DFT results

When BaCaGe [Pnma] is calculated with r²SCAN, the highest phonon frequency is 193 cm-1, the highest longitudinal phonon frequency at gamma is 193 cm-1, the mean phonon frequency is 112 cm-1, the Debye temperature of the mean phonon frequency is 215 K, the widest phonon gap is 9 cm-1 and the zero point energy is 20.8 meV/atom. When Sr4BiPO [I4mm] is calculated with r2SCAN+rVV10, the highest phonon frequency is 423 cm-1, the highest longitudinal phonon frequency at gamma is 366 cm-1, the mean phonon frequency is 147 cm-1, the Debye temperature of the mean phonon frequency is 282 K, the widest phonon gap is 36 cm-1 and the zero point energy is 27.4 meV/atom. When Ba1 Gd2 Ni1 O5 [Immm, orthorhombic] is calculated with r2SCAN+U, the highest phonon frequency is 763 cm-1, the highest longitudinal phonon frequency at gamma is 763 cm-1, the mean phonon frequency is 269 cm-1, the Debye temperature of the mean phonon frequency is 515 K, the widest phonon gap is 137 cm-1 and the zero point energy is 49.9 meV/atom. We ran r2SCAN+U on Ag2FeInO4 [P-3m1] and found that its highest phonon frequency is 660 cm-1, its mean phonon frequency is 292 cm-1, its Debye temperature of the mean phonon frequency is 561 K, its widest phonon gap is 9 cm-1, its zero point energy is 54.4 meV/atom and its isochoric specific heat at 298 K is 0.363 J/(g K). When CsHIF7 [P-1] is calculated with r²SCAN, the highest phonon frequency is 2661 cm-1, the highest longitudinal phonon frequency at gamma is 2660 cm-1, the mean phonon frequency is 365 cm-1, the Debye temperature of the mean phonon frequency is 699 K, the widest phonon gap is 1480 cm-1 and the zero point energy is 67.8 meV/atom. We ran r2SCAN+rVV10 on Ba2 Mg1 S3 [Pnma, orthorhombic] and found that its highest phonon frequency is 379 cm-1, its highest longitudinal phonon frequency at gamma is 379 cm-1, its mean phonon frequency is 176 cm-1, its Debye temperature of the mean phonon frequency is 337 K, its widest phonon gap is 17 cm-1 and its zero point energy is 32.7 meV/atom. When As1 La1 Mn2 N2 [P2₁/m, monoclinic] is calculated with r²SCAN (remark: has imaginary modes; may be too low, without LO-TO splitting), the highest phonon frequency is 685 cm-1. We ran r²SCAN on Fe2 Na2 O1 Se2 [I4/mmm, tetragonal] and found that its highest phonon frequency is 476 cm-1, its mean phonon frequency is 178 cm-1, its Debye temperature of the mean phonon frequency is 342 K, its widest phonon gap is 57 cm-1, its zero point energy is 33.2 meV/atom and its isochoric specific heat at 298 K is 0.489 J/(g K). Experiment gives Fe2 Na2 O1 Se2 (I4/mmm) a Debye temperature of 277 K (polycrystal, calorimetric, T^3 term of low-temperature heat capacity). When Br2 Ge1 Sc2 [R3̄m, rhombohedral] is calculated with r2SCAN+rVV10 (remark: may be too low, without LO-TO splitting), the highest phonon frequency is 307 cm-1. We ran r²SCAN on AlCr3VS8 [R3m] and found that its highest phonon frequency is 458 cm-1, its highest longitudinal phonon frequency at gamma is 451 cm-1, its mean phonon frequency is 261 cm-1, its Debye temperature of the mean phonon frequency is 500 K, its widest phonon gap is 11 cm-1 and its zero point energy is 48.5 meV/atom. When Co3 Rb2 S4 [Ibam, orthorhombic] is calculated with r²SCAN, the highest phonon frequency is 350 cm-1, the highest longitudinal phonon frequency at gamma is 350 cm-1, the mean phonon frequency is 176 cm-1, the Debye temperature of the mean phonon frequency is 338 K, the widest phonon gap is 41 cm-1 and the zero point energy is 32.8 meV/atom. When RbCrUO₆(OH)·H₂O [P2₁/c, monoclinic] is calculated with r²SCAN, the highest phonon frequency is 3666 cm-1, the highest longitudinal phonon frequency at gamma is 3666 cm-1, the mean phonon frequency is 631 cm-1, the Debye temperature of the mean phonon frequency is 1210 K, the widest phonon gap is 1887 cm-1 and the zero point energy is 117.3 meV/atom. We ran r2SCAN+rVV10 on Ba3 S4 Sn1 Te1 [Cmcm, orthorhombic] and found that its highest phonon frequency is 415 cm-1, its highest longitudinal phonon frequency at gamma is 412 cm-1, its mean phonon frequency is 139 cm-1, its Debye temperature of the mean phonon frequency is 267 K, its widest phonon gap is 161 cm-1 and its zero point energy is 25.9 meV/atom. We ran r2SCAN+U on Cr1 Nb1 O6 Sr2 [C2/m, monoclinic] and found that its highest phonon frequency is 834 cm-1, its mean phonon frequency is 334 cm-1, its Debye temperature of the mean phonon frequency is 641 K, its widest phonon gap is 107 cm-1, its zero point energy is 62.1 meV/atom and its isochoric specific heat at 298 K is 0.472 J/(g K). We ran r2SCAN+U on K2 Ni1 O2 [I4/mmm, tetragonal] and found that its highest phonon frequency is 891 cm-1, its highest longitudinal phonon frequency at gamma is 891 cm-1, its mean phonon frequency is 234 cm-1, its Debye temperature of the mean phonon frequency is 450 K, its widest phonon gap is 407 cm-1 and its zero point energy is 43.6 meV/atom. We ran r²SCAN on Mg3 O6 Ru1 [R3̄, rhombohedral] (remark: may be too low, without LO-TO splitting) and found that its highest phonon frequency is 763 cm-1.